TPSS predicts that Al5PAs4 (R3m) has a calculated lowest direct band-gap energy E_dir of 2.174 eV.
HSE06@PBE predicts that WMoS2Se2 (P-6m2) (uniaxial strain ∥ [1-100]: -0.5%) has a calculated lowest direct band-gap energy E_dir of 1.125 eV. In experiments on WMoS2Se2 (alloy, P63/mmc), the optical gap is 1.74 eV (nanostructure, UV-Vis absorbance).
PBE0@PBE gives CdHg3Br8 (P-42m) (+1% biaxial strain in the (001) plane) a calculated lowest direct band-gap energy E_dir of 3.315 eV.
DFT (PBE) gives BiSbS3 (Pmc21) a calculated lowest direct band-gap energy E_dir of 1.268 eV.
DFT (PBE) gives CdInAlO4 (Imma) (+1.12% shear strain between [001] and [100]) a calculated lowest direct band-gap energy E_dir of 1.420 eV.
r2SCAN meta-GGA predicts that TaVO5 (I4mm) (on the lattice of TaNbO5) has a calculated lowest direct band-gap energy E_dir of 0.316 eV.
HSE06 hybrid DFT predicts that a sheet of GeO has a calculated lowest direct band-gap energy E_dir of 3.208 eV.
GW (G0W0@PBE) predicts that c-Na3SbS4 ([001], [110] shear strain component = +4.5%) has a calculated lowest direct band-gap energy E_dir of 3.378 eV.